First-principles data

MgZnSe2, (11-20)-oriented slab, about 8 Å thick, with O for the outermost Se by PBEsol -> ionisation energy 5.69 eV
HfSn3S8 [P1] by HSE06@PBE -> calculated widest band gap in the vicinity of the Fermi level 0.969 eV, calculated ε(lowest unoccupied) − ε(highest occupied) 0.969 eV
HgGeSb2 [R3m], (11-20) surface, 9.0 Å film by MACE-MPA-0 (machine-learned potential) -> specific surface energy 0.21 J/m²
BN (boron nitride), Ge_{B} defect in a sheet, 1 in 16 by r2SCAN+rVV10 (remark: doubtful) -> ionisation energy 5.29 eV
GaSe (gallium selenide), neutral V_{Se} defect in a sheet, 36-atom cell by LDA (remark: doubtful) -> ionisation energy 5.46 eV
(110)-oriented CaF2-type cobalt disilicide surface, 9.4 Å film by revPBE -> work function 4.78 eV; vs measured: CoSi2 (Fm-3m): work function = 4.77 eV (photoemission in ultrahigh vacuum)
rock-salt HfC [Fm-3m] by PBE -> N(E) within ~0.2 eV of E_F 0.140 states/eV per atom
MgLa6In [Cm] by r2SCAN -> N(E) within ~0.4 eV of E_F 1.210 states/eV per atom
GeS2 (germanium disulfide), In_{Ge} defect in a sheet, 8.33% In by PBEsol -> work function 5.70 eV
sudovikovite (platinum diselenide), neutral V_{Pt} defect, under +1.5% of biaxial strain in the (0001) plane, 27-atom cell by PBE (remark: doubtful: the average over energy may be far from the value at the Fermi level itself, and can even change the other way) -> N(E) within ~0.4 eV of E_F 0.294 states/eV per atom
TiNbGe2 [Cmmm] by PBE (remark: doubtful: it includes the strain energy of another functional's geometry) -> E_form -0.31 eV atom⁻¹
(010)-oriented Sc3In2N5 surface [Immm], 9.1 Å film by PBEsol -> average nearest-neighbor distance ⟨d_NN⟩ 2.220 Å, film thickness (nucleus to nucleus) 6.917 Å, separation of the closest pair of atoms 2.152 Å